First-principles data

## NiO8ICl (R3)
HSE06 results
maximum local spin moment: 1.723 μ_B

## KCuCrN2 (P-4m2)
LAK results
maximum local spin moment: 2.591 μ_B

## Cd3MnTe4 (Pmm2), +1.5% (001) biaxial strain
LDA results
magnetic moment: 0.00 μ_B/atom

## ordered Ta0.25Nb0.75S2 (P-6m2)
GFN1-xTB (tight binding) results
mean atomic volume: 16.4 Å^3/atom

## hcp Co
r2SCAN results
electronic density of states near the Fermi level (within about 0.2 eV): 0.776 states/eV per atom
spin polarization ratio near the Fermi energy: -68.87 %
maximum local spin moment: 1.958 μ_B
experiment: ordered moment = 1.71 μB (powder, for Co)

## La2ScTa (Pmm2)
PBE results
electronic density of states near the Fermi level (within about 0.2 eV): 1.254 states/eV per atom
Fermi-surface average of vF: 2.519 10⁵ m/s

## CSi7 (Pm), -1.5% uniaxial strain along [100]
MACE-MPA-0 (machine-learned potential) results
energy difference ΔE with respect to the unstrained lattice: 2.025 meV atom⁻¹
tension-positive uniaxial stress: -2.443 GPa

## ZrTiN2 (R-3m)
PBEsol results
mean atomic volume: 10.6 Å^3/atom

## HfSnSe3Te (P3m1)
PBE+D3(BJ) results
mean atomic volume: 26.1 Å^3/atom

## ZnCdGa4O8 (F-43m)
HSE06@PBE results
calculated band gap Eg: 3.60 eV

## ScB3N4 (C2/m), on the lattice of AlB3N4
rev-vdW-DF2 results
mean nearest-neighbour distance: 1.503 Å
average nearest-neighbor distance at the 3-coordinate Sc site: 1.984 Å

## MnWCoNi (Fmmm)
LDA results
d_max from W to its first coordination shell: 2.748 Å

## W3VS7Se (P3m1), +2% (0001) biaxial strain
PBE+D3(BJ) results
out-of-plane strain ε⊥ for the (0001) orientation: -0.618 %

## InAlO3 (Cm)
GW (G0W0@PBE) results
calculated smallest direct gap: 3.738 eV

## SiC2 (P-3m1)
PBE results
remark: doubtful: the gap is so narrow that the bands may be crossed or inverted
calculated smallest direct gap: 2.076 eV

## Pb2FeNbO6 (P4/mmm), -2.4% (001) biaxial strain
PBE results
remark: not the ground state
mean atomic volume: 12.8 Å^3/atom

## anti-CdCl2-type Cs2O (R-3m), +1% biaxial strain in the (0001) plane
PET-OMat-S (machine-learned potential) results
mean atomic volume: 37.2 Å^3/atom
experiment: unstrained Cs2O (R-3m): volume = 33.10 Å³/atom (diffraction)

## Zn7S5Se2 (I-4m2)
PBE+D3 results
remark: without LO-TO splitting
highest-frequency Γ mode without LO–TO splitting: 336 cm^-1

## ScMnNi4In2 (R-3m), -1.5% biaxial strain in the (0001) plane
MACE-MPA-0 (machine-learned potential) results
energy difference ΔE with respect to the unstrained lattice: 5.279 meV atom⁻¹
average in-plane stress (tensile positive): -3.887 GPa

## ordered CdTe0.75Se0.25 (P-43m), -1.5% (111) biaxial strain
PBE+D3(BJ) results
frequency of the lowest Γ-point optical mode (negative values denote imaginary frequencies): 22.56 cm^-1

## ordered In0.5GaAl0.5O3 (R3)
PBE results
remark: doubtful
hole effective mass (harmonic mean over directions): 1.649 m_0

## TiSiC2 (R3m)
LDA results
calculated smallest direct gap: 1.323 eV

## InAlPAs (R3m)
PBE results
calculated band gap Eg: 0.63 eV

## ZrTi2N3 (P-3m1), -3% biaxial strain in the (10-10) plane
PET-OMat-S (machine-learned potential) results
energy difference ΔE with respect to the unstrained lattice: 29.72 meV atom⁻¹
average in-plane stress (tensile positive): -15.94 GPa

## ordered SrHf0.5Ti0.5O3 (Pmm2), -1.5% (100) biaxial strain
PBEsol results
length of lattice vector a: 4.043 Å
unit-cell parameter b: 7.814 Å
c: 3.997 Å
calculated density: 6.543 g/cm^3
mean nearest-neighbour distance: 2.083 Å
smallest first-neighbour distance of hafnium: 1.980 Å

## RuCoNiSi6 (P3m1)
MACE-MPA-0 (machine-learned potential) results
mean atomic volume: 13.8 Å^3/atom

## CaFe2HfO6 (R32)
PBE results
formation energy: -2.12 eV atom⁻¹

## Ba2ScNbO6 (Amm2)
PBEsol results
mean atomic volume: 13.9 Å^3/atom

## rock-salt GeSe
r2SCAN results
formation energy: -0.14 eV atom⁻¹
experiment: GeSe (Pnma): formation enthalpy = -50.3 kJ/mol (298.15 K)

## YSc6InN8 (C2/m)
PBE results
smallest first-neighbour distance of scandium: 2.210 Å
d_max from Sc to its first coordination shell: 2.337 Å

## Mo3VS7Se (Cm), +2.25% shear strain between [001] and [010]
LDA results
remark: doubtful
electronic density of states near the Fermi level (within about 0.4 eV): 0.256 states/eV per atom

## Sn2ZrTiO6 (Amm2), +1.5% biaxial strain in the (001) plane
r2SCAN results
mean atomic volume: 14.0 Å^3/atom